Calculated properties

Compound  Symmetry  Case  Theory  Remark  Result  measured
LaScAgGa  F-43m  (110) surface, 5.1 Å film  r2SCAN meta-GGA  doubtful: the gap is so narrow that the bands may be crossed or inverted  theoretical band gap 0.0 eV  -
SbNbSe4  C2/m  sheet, 2 layers  r2SCAN+D3(BJ)  doubtful: the cells may differ in a second way, such as a distortion that only some of them made, so their differences needn't come from the stated change  DOS near EF (about ±0.2 eV) 0.168 states/eV per atom  -
La₂Ir₄GeAs₃  P4̄m2  neutral Ge antisite on the As site (5-fold site), pure-element reservoirs, 30-atom supercell  DFT (PBEsol)  -  defect formation energy -0.1 eV  -
LiGaSe2  P-4m2  -  DFT (PBEsol)  -  cell volume per atom 23 Å³ per atom  LiGaSe2 (Pna21): volume 22.98 Å³/atom (diffraction)
iron gallium germanide (Fe₆GaGe)  P6̄m2  neutral N at an interstitial site, cell size N_atoms = 24  r2SCAN meta-GGA  -  DOS near EF (about ±0.4 eV) 0.562 states/eV per atom; electron spin polarization in an energy window around EF -33.19 %; total spin moment per cell 44.51 μB; largest local spin magnetic moment μ_spin 2.686 μB  -
CaGa3Al  I4mm  (100) surface, 13.0 Å film  DFT (PBEsol)  -  work function Φ 3.9 eV  -
barium platinum aluminum phosphide (Ba₂Pt₆AlP)  R3̄m  -  MACE-MPA-0 (machine-learned potential)  -  Voigt–Reuss–Hill shear modulus 32.46 GPa; aggregate Young's modulus Y (VRH) 88.00 GPa; elastic constant C11 154.8 GPa; elastic constant C12 80.14 GPa; elastic constant C13 79.61 GPa; elastic constant C33 130.1 GPa  -
LaTaO4  Cmc21  Rh substituting for Ta, 12.5% Rh  HSE06 hybrid DFT  -  cell parameter a 3.929 angstrom; unit cell dimension b 14.77 angstrom; lattice constant c 5.626 angstrom; ⟨dNN⟩ (dopant site, 6-fold coordination) 1.942 angstrom; change in cell volume per atom -0.679 %  -